First-principles data

| Crystal | Symmetry | System | experiment | Functional | Result |
|---|---|---|---|---|---|
| NbLiSiO5 | P2_1/c | - | - | hybrid DFT (HSE06) | calculated least direct gap 5.03 eV |
| Be8BCl3F16 | Imm2 | - | - | DFT (r2SCAN) | volume 14.2 Å³/atom |
| Ac6PtI10 | P-1 | (001) surface | - | DFT (r2SCAN) | adsorption energy of whole H2 in r2SCAN -0.06 eV |
| Mg10Y2CaSr3Li2N12 | C2/m | - | - | DD-RSH-CAM with spin-orbit coupling | calculated excess of the least direct gap over the band gap by DD-RSH-CAM 0.02 eV |
| BaK2SiTe4(100) slab | I-42m | - | - | r2SCAN+rVV10 | surface energy 0.34 J/m2 |
| osmium tin silicide Os2SnSi3 | C222_1 | - | - | DFT (r2SCAN) | volume 15.8 Å³/atom |
| NaCo7F16 | C2 | - | - | r2SCAN+U | net moment 0.17 μB/atom |
| intermetallic YPd2 | Fd-3m | - | - | DFT (r2SCAN) | energy of formation -0.81 eV/atom |
| lanthanum cobalt germanide LaCoGe2 | Cmcm | - | - | DFT (r2SCAN) | bulk modulus 94 GPa |
| marcasite-type RuN2 | - | - | - | DFT (r2SCAN) | density 7.96 g/cm³; energy above competing phases 270 meV/atom; cohesive energy 5.03 eV/atom; states at Fermi level 0.34 per eV per atom |
| sodium protactinium oxide NaPa3O8 | R-3m | (0001) surface | - | r2SCAN+rVV10 | surface energy 0.45 J/m2 |
| L12 Rh3Zr | Pm-3m | - | - | DFT (r2SCAN) | density 10.95 g/cm³; energy above competing phases -113 meV/atom; cohesive energy 6.24 eV/atom; states at Fermi level 0.81 per eV per atom |
| yttrium fluoride YF3 | P-3c1 | - | - | DD-r2SCANH with spin-orbit coupling | calculated band gap 12.84 eV |
| emplectite CuBiS2 | - | - | band gap 1.65 eV (approximate value) | r2SCAN+D4 | calculated least direct gap 0.90 eV |
| sodium cobalt sulfide NaCo2S2 | Pnma | - | - | DFT (r2SCAN) | calculated band gap 0.00 eV |
| Sr3La(BO3)3 | R-3 | - | - | hybrid DFT (HSE06) | calculated least direct gap 5.56 eV; density 4.29 g/cm³; energy above competing phases 31 meV/atom |
| Ca7Mg2Sb2Te6 | R-3m | - | - | r2SCAN+rVV10 | bulk modulus 39 GPa |
| Cr2ZrTe4 | C2/m | - | - | r2SCAN+rVV10 | shear modulus 33 GPa; Young's modulus 82 GPa |
| NaAlTe2 | I4/mcm | - | - | DFT (r2SCAN) | energy of formation -0.82 eV/atom |
| TaGa2SbO8(010) slab | C2/c | - | - | the study of adsorption in HSE06+D4 (starting from r2SCAN's structures) | adsorption energy of H by HSE06+D4 -0.68 eV |
| mercury aluminum fluoride HgAl2F6 | Fd-3m | - | - | DFT (r2SCAN) | energy of formation -3.36 eV/atom |
| lithium tin nitride LiSnN | P6_3mc | (10-10) surface | - | r2SCAN+rVV10 | ionization energy 4.00 eV |
| theta-CuAl2 | I4/mcm | - | volume 14.96 Å³/atom (diffraction) | DFT (r2SCAN) | volume 14.3 Å³/atom |
| Sr2Pd6Si | Fm-3m | (111) surface | - | DFT (r2SCAN) | work function 3.75 eV |
| Hf22UMgO24N16 | Pm | - | - | r2SCANh | energy of formation -2.94 eV/atom |
| potassium barium niobium oxide K2Ba5Nb8O26 | Cm | - | - | DFT (r2SCAN) | density 5.44 g/cm³; energy above competing phases 30 meV/atom; cohesive energy 6.39 eV/atom |
| Ta3B2C2 | P-6m2 | face: (0 0 1), rich: C | - | DFT-PBEsol | surface energy of the lowest termination of (001) at the C-rich limit 3.11 J/m²; work function of the lowest termination of (001) at the C-rich limit 6.12 eV |
| intermetallic Ca2Rh2Al | Immm | - | - | DFT (r2SCAN) | bulk modulus 80 GPa |
| Fe4MnPSe4 | P2/c | - | - | DFT (r2SCAN) | density 4.70 g/cm³; cohesive energy 3.94 eV/atom |
| YRh2As | Pnma | - | - | r2SCAN+rVV10 | volume 17.1 Å³/atom |
| intermetallic CoPd2Pt2 | R-3m | - | - | DFT (r2SCAN) | net moment 0.70 μB/atom |
| Co32IrB31 | Cm | (110) surface, slab: large | - | DFT (r2SCAN) | adsorption energy of H2O by r2SCAN -0.78 eV |